{"compound": "α-CoI2", "space_group": "P-3m1", "method": "r2SCAN+rVV10", "volume [Å³/atom]": 30.6}
{"compound": "Sr3As4", "space_group": "Fdd2", "method": "r2SCAN+rVV10", "volume [Å³/atom]": 28.3, "observed": "volume 28.30 Å³/atom (diffraction)"}